Computed values

tetragonal ScB2 (I41/amd)
functional: r²SCAN
shear modulus: 186 GPa
E-modulus: 424 GPa
observed: ScB2 (P6/mmm): Young's modulus 480 GPa (experiment quoted from Levchenko et al.)

trigonal Hf2Ta4C5 (P3112)
functional: r²SCAN
crystallographic density Dx: 13.83 g/cc
energy relative to competing phases: 6 meV/atom
cohesive energy Ec: 8.37 eV per atom
N(EF): 0.16 per eV per atom

BaCuInS3 (Cm)
functional: HSE
computed E_gap: 1.91 eV

cubic InAl3P4 (P-43m)
functional: HSE
magnetic moment per atom: 0.00 μB/atom

In2Rh2O7 (Fd-3m)
functional: r²SCAN
shear modulus: 78 GPa
E-modulus: 209 GPa

NaSr4GaAs2Te3 (P21/c), (102) surface
functional: r2SCAN+rVV10
specific surface energy: 0.47 J/m²

trigonal Pb2Hf5N4 (P-3m1)
functional: r2SCAN+rVV10
crystallographic density Dx: 13.13 g/cc
cohesive energy Ec: 6.77 eV per atom
N(EF): 0.439 per eV per atom

orthorhombic NaMgSbO4 (Pbcn)
functional: derived from HSE06, and from the study of self-trapping (r2SCAN, with the carrier's self-interaction removed)
computed band-gap energy reduced by the depth of the small hole polaron level: 2.40 eV

tetragonal PrFeB4 (I4/mmm)
functional: r²SCAN
remark: 4f moments left out
magnetic moment per atom: 0.00 μB/atom

triclinic GdIn16CrAs6Se36 (P1)
functional: r2SCAN+rVV10
crystallographic density Dx: 5.46 g/cc
energy relative to competing phases: 45 meV/atom
cohesive energy Ec: 3.33 eV per atom

trigonal Zn(OH)F (P-3m1)
functional: HSE06+D3
cell volume per atom: 9.5 Å³ per atom
observed: Zn(OH)F (Pnma): volume 9.38 Å³/atom (diffraction)

orthorhombic KLaWO5 (P212121)
functional: r²SCAN
shear modulus: 19 GPa
E-modulus: 50 GPa

orthorhombic La2Lu3YMoSb2 (Amm2)
functional: r²SCAN
remark: the magnetic order is undecided
magnetic moment per atom: 0.00 μB/atom

triclinic GdY2Sc3O6(O2)3 (P1)
functional: HSE
computed minimum direct band gap: 5.55 eV

tetragonal Sr4In2N (I41/amd), (103) surface
functional: r²SCAN
specific surface energy: 0.66 J/m²

B7O2N5F2 (P21/m)
functional: HSE
computed E_gap: 5.86 eV

tetragonal AgCu3I4 (I-42m)
functional: r²SCAN
crystallographic density Dx: 5.73 g/cc
energy relative to competing phases: 24 meV/atom
cohesive energy Ec: 2.66 eV per atom

orthorhombic KAlTe2 (Fdd2)
functional: r2SCAN+rVV10
bulk elastic modulus: 21 GPa

orthorhombic CuBS2 (Pna21), (320) surface
functional: r2SCAN+rVV10
specific surface energy: 0.72 J/m²

monoclinic Rb2Ba22Si8O39 (P2/m)
functional: r²SCAN
magnetic moment per atom: 0.00 μB/atom

trigonal MgAl2ZrN4 (P-3m1)
functional: r²SCAN
formation energy per atom: -1.44 eV per atom

monoclinic GaP4N7 (C2/c)
functional: r2SCAN+rVV10
formation energy per atom: -0.42 eV per atom

rhombohedral ScB3C3 (R-3c), (10-17) surface
functional: r²SCAN
specific surface energy: 1.80 J/m²

monoclinic Sr2Fe2GeO7 (P21), elements: metals
functional: r2SCAN+U
lowest formation energy of an AB + BA antisite defect pair: 0.26 eV

monoclinic Mg2WO6 (C2/c)
functional: r2SCAN+U
shear modulus: 48 GPa
E-modulus: 126 GPa

Ti15Ga5Sn4 (I4/mcm)
functional: r²SCAN
crystallographic density Dx: 6.13 g/cc
energy relative to competing phases: 8 meV/atom
cohesive energy Ec: 4.53 eV per atom
N(EF): 0.65 per eV per atom

CsAcO2 (P4/nmm)
functional: r2SCAN+rVV10
magnetic moment per atom: 0.00 μB/atom

triclinic InMo3O6 (P1)
functional: r²SCAN
shear modulus: 28 GPa
E-modulus: 71 GPa

CuCdGeO4 (P4122)
functional: HSE
maximum atomic magnetic moment μ_max: 0.76 μ_B
saturation magnetization: 0.00 T
energy of the lowest non-ferromagnetic order relative to the ferromagnetic state: -6 meV per magnetic atom

trigonal Zn3TiGe2O9 (P-3)
functional: r2SCAN+rVV10
magnetic moment per atom: 0.00 μB/atom

rhombohedral CaAu3Ta6Nb5O30 (R3)
functional: HSE
computed E_gap: 2.06 eV

Ba3Ca2Ge3 (Cmcm), (010) surface
functional: r²SCAN
work function: 2.47 eV